| formula | symmetry | system | observed | theory | remark | result |
|---|---|---|---|---|---|---|
| SrPtP | P-6m2 | - | - | DFT (r2SCAN) | - | mean atomic volume 22 Å3/atom |
| MgCu<sub>2</sub>Zn<sub>3</sub> | P6/mmm, #191 | - | - | DFT (r2SCAN) | - | mean atomic volume 15 Å3/atom |
| PtSi<sub>2</sub> | Pnnm, #58 | - | - | DFT-PBEsol | without LO-TO splitting | maximum zone-center phonon frequency (no LO-TO splitting) 453 cm-1 |
| Ba<sub>3</sub>Cu<sub>2</sub>AgO<sub>6</sub> | C2/m, #12 | - | - | DFT-PBEsol | - | bulk elastic modulus 105 GPa |
| W<sub>2</sub>NiAl<sub>3</sub> | R-3m, #166 | - | - | MS-B86bl | - | E<sub>form</sub> -0.2 eV/atom |
| BaMgPt<sub>2</sub>O<sub>6</sub> | Amm2, #38 | - | - | MACE-MPA-0 (machine-learned potential) | without LO-TO splitting | maximum zone-center phonon frequency (no LO-TO splitting) 603 cm-1 |
| Li<sub>2</sub>BeSiTe<sub>4</sub> | I-4, #82 | at p = 6 GPa | - | PET-OMat-S (machine-learned potential) | - | mean atomic volume 24 Å3/atom |
| Cd<sub>2</sub>OS | Cm, #8 | - | - | vdW-DF3-opt1 | - | computed E<sub>g</sub> 0.0 eV |
| Sr<sub>4</sub>OSe<sub>3</sub> | Pmmm, #47 | - | - | DFT (LDA) | doubtful: it includes the strain energy of another functional's geometry | E<sub>form</sub> -2.2 eV/atom |
| SiH<sub>3</sub>Br | Cmc2<sub>1</sub>, #36 | at p = 2 GPa | - | rVV10 | without LO-TO splitting | maximum zone-center phonon frequency (no LO-TO splitting) 2265 cm-1 |
| ScGaAu2O6 | P2/m | - | - | evGW0@r2SCAN | - | computed E<sub>g</sub> 3.0 eV |
| tetragonal Sr4SbPBr2 | I-4m2 | - | - | DFT (r2SCAN) | - | lowest optical-branch frequency at the BZ center (negative for an imaginary mode) 34.58 cm-1; average ε<sub>∞</sub> 5.440; direction-averaged n(0) 2.332 |
| GaBiS2 | P2/c | - | - | DFT (r2SCAN) | - | D<sub>calc</sub> 6.282 g/cc; average nearest-neighbor distance 2.526 Å; lattice constant a 8.477 Å; b-axis length 3.566 Å; c-axis length 6.174 Å; angle between the a and c axes of the conventional cell 103.8 ° |
| Cd<sub>2</sub>HgZnTe<sub>4</sub> | P3m1, #156 | - | - | r2SCAN+D3(BJ) | - | harmonic average of the effective mass of holes over crystal directions 0.154 m_e |
| Al<sub>3</sub>GaO<sub>6</sub> | Pc, #7 | - | Al3GaO6 (alloy, R-3c): band gap = 7.88 eV (film, XPS energy-loss onset) | HISS | - | computed minimum direct band gap 7.593 eV |
| TaCuGa<sub>2</sub> | P4/mmm, #123 | - | - | DFT-PBEsol | - | stiffness matrix element C13 113.3 GPa; stiffness matrix element C33 265.4 GPa; stiffness matrix element C44 86.44 GPa; Poisson's ratio from the Hill-averaged bulk and shear moduli 0.283; aggregate compressional wave velocity V<sub>P</sub> 4.936 km s⁻¹; v<sub>t</sub> (polycrystal) 2.717 km s⁻¹ |